Formula	Symmetry	Functional	max. atomic spin moment m_s [Bohr magnetons]	experimental value
O3-type CrNaS2	R-3m	r²SCAN	2.818	ordered moment 3 μB (O3-type layered, rhombohedral, for Cr, quoted experimental value)